According to DFT (PBEsol), MoSi2-type Au2Al (001) (t_film = 4.4 Å) has a mean distance to the nearest neighbour of 2.735 Å, a distance between the film's outermost nuclei of 2.798 Å and a shortest distance between two atoms of 2.735 Å.
At the DFT (PBEsol) level, Mn3Sn (0001) (space group P63/mmc, No. 194) (t_film = 8.5 Å) shows a work function of 4.51 eV.
According to r2SCAN meta-GGA, Hf4Sn2SiGeO16 (space group P-4m2) has a mean electron mass of 0.51 m_e.
According to DFT (PBE), wurtzite GaN (10-10) (t_film = 5.6 Å) has a mean distance to the nearest neighbour of 1.861 Å, a distance between the film's outermost nuclei of 3.675 Å and a shortest distance between two atoms of 1.835 Å.
According to WC, CsTlClI (110) (space group P4mm, No. 99) (t_film = 13.7 Å) has an electron affinity of 1.97 eV.
At the DFT (PBEsol) level, a neutral Se monovacancy (V_Se) in a sheet of WSeTe (36-atom supercell) shows a computed widest gap near the Fermi level of 1.058 eV and a computed gap between filled and empty levels of 1.058 eV.
Experimentally, Ga2O3 (R-3c) has a = 4.98, c = 13.43 Å (α). According to DFT (PBE), alpha-Ga2O3 has a lattice constant a of 5.061 Å and a lattice constant c of 13.62 Å.
At the DFT (PBEsol) level, the (001) surface of MnNbSi2 (space group P21) (14.3 Å film) shows a surface energy of 2.00 J/m2.
According to DFT (PBEsol), Ag5CuSn2 (space group Pmm2, No. 25) has a lattice constant a of 4.712 Å, a lattice constant b of 5.822 Å and a lattice constant c of 5.099 Å.
According to rev-vdW-DF2, TiVSi4 (space group P2/c, No. 13) (remark: doubtful: it includes the strain energy of another functional's geometry) has an energy of formation of -0.47 eV/atom.
At the PET-OMAD-S (machine-learned potential) level, rock-salt LaSe (110) (t_film = 6.4 Å) shows a surface energy of 0.72 J/m2.
According to r2SCAN meta-GGA, In2Ga4AsP5 (space group Cm) has a mean distance from P to its 4 nearest neighbours of 2.430 Å and a mean distance from As to its 4 nearest neighbours of 2.507 Å.
According to r2SCAN meta-GGA, Ga at the Sn position (Ga_Sn) in ordered Sn0.5Si0.5O2 (space group Cmmm, No. 65) (1-in-4 replacement) has a lattice constant a of 6.225 Å, a lattice constant b of 6.420 Å, a lattice constant c of 2.906 Å, a mean distance from the doped site to its 6 nearest neighbours of 1.978 Å and a change in volume per atom of -2.042 %.
According to PBE+D3(BJ), a neutral S monovacancy (V_S) (site 2 of 4) in NbW3S8 (space group P-6m2, No. 187) (36-atom supercell) has a mean outward shift of the defect site's first shell of neighbours of -0.027 Å and a largest shift of a host atom of 0.028 Å.
According to HSE06@PBE, CuPt-ordered Al0.5Ga0.5As has a computed band gap of 1.56 eV.
At the DFT (PBE) level, WSO6 (space group R-3, No. 148) shows a density of 6.298 g/cm³, a mean distance to the nearest neighbour of 1.687 Å, a lattice constant a of 4.816 Å, a lattice constant c of 12.28 Å, a mean distance from W to its 6 nearest neighbours of 1.916 Å and a mean distance from S to its 6 nearest neighbours of 1.655 Å.
At the r2SCAN meta-GGA level, neutral Ga on the Sb site (Ga_Sb) in CuAu-ordered GaSb0.5As0.5 (32-atom host supercell, chemical potentials taken from the elemental phases) shows a defect formation energy of 1.44 eV.
Experimentally, Ba2CaMoO6 (I4/m) has a = 5.906, c = 8.388 Å (tetragonal tilted double perovskite (a0a0c-), 100 K, synchrotron X-ray powder diffraction). According to DFT-LDA, Ba2CaMoO6 (space group I4/m, No. 87) has a lattice constant a of 5.812 Å and a lattice constant c of 8.336 Å.
According to DFT (PBEsol), a neutral Si monovacancy (V_Si) (site 3 of 6) in Si2CGe (space group P3m1, No. 156) (36-atom host supercell, chemical potentials taken from the elemental phases) (remark: doubtful) has a defect formation energy of -1.96 eV.
In experiments on S (Fddd), the volume is 25.32 Å³/atom (diffraction). According to rev-vdW-DF2, S (space group Pbam, No. 55) has a volume of 20.6 Å³/atom.
According to LAK, a neutral Hf monovacancy (V_Hf) (next to 2 Hf, 10 Si and 2 Ta) in Hf3TaSi8 (space group C222, No. 21) (24-atom host supercell, chemical potentials taken from the elemental phases) (remark: doubtful: it includes the strain energy of another functional's geometry) has a defect formation energy of 4.11 eV.
At the DFT (PBE) level, Sb at the Te position (Sb_Te) (site 4 of 5) in W2Mo2Se3Te5 (space group P3m1, No. 156) (1-in-15 replacement) (remark: doubtful) shows a net spin moment of the cell of 0.352 μB and a largest spin moment on one atom of 0.086 μB.
According to vdW-DF-C09, a two-dimensional (2D) nanosheet of MnReS4 (space group P-1, No. 2) (1L) (remark: doubtful: it includes the strain energy of another functional's geometry) has an energy of formation of -0.69 eV/atom.
According to PBE+D3(BJ), CdZn2Se3 (space group P3m1, No. 156) has a computed smallest direct gap of 0.665 eV.
According to SevenNet-l3i5 (machine-learned potential), RbScO2 (11-20) (space group P63/mmc, No. 194) (t_film = 6.6 Å) has a surface energy of 0.48 J/m2.
According to rev-vdW-DF2, a sheet of TaWS4 (space group Pm) (2 layers) has a work function of 6.08 eV.
At the DFT (PBE) level, ferroelectric LiTaO3 (11-20) (t_film = 7.8 Å) shows a mean distance to the nearest neighbour of 1.913 Å, a distance between the film's outermost nuclei of 7.875 Å and a shortest distance between two atoms of 1.803 Å.
According to DFT (PBEsol), HfTaTiVSi8 (space group Cm, No. 8) has a density of 6.590 g/cm³, a mean distance to the nearest neighbour of 2.489 Å, a lattice constant a of 15.33 Å, a lattice constant b of 3.546 Å, a lattice constant c of 7.153 Å and a β of the conventional cell of 117.7 °.
According to DFT (PBEsol), the (001) surface of LaRhO3 (space group Pnma) (5.4 Å film) has an ionization energy of 4.36 eV.
At the DFT (PBEsol) level, LaThIr6B4 (space group P6/mmm, No. 191) shows a density of states within about 0.4 eV of the Fermi level of 0.375 states/eV per atom, a shear modulus (Hill average) of 118.1 GPa, a Young's modulus (Hill average) of 307.9 GPa, an elastic constant C11 of 482.8 GPa, an elastic constant C12 of 132.4 GPa and an elastic constant C13 of 218.7 GPa.
At the DFT (PBE) level, a two-dimensional (2D) nanosheet of MoSeS (remark: doubtful: the cell and its end members may not have kept one structure) shows an energy of mixing from MoSe2 and MoS2 as such sheets of -1.402 meV/atom.
Measurements on PtAl (P213) find a = 4.855 Å (B20) and a density of 12.8 g/cm³ (X-ray). At the DFT (PBEsol) level, FeSi-type PtAl shows a lattice constant a of 4.868 Å, a density of 12.78 g/cm³, a mean distance to the nearest neighbour of 2.596 Å and a shortest distance between two atoms of 2.596 Å.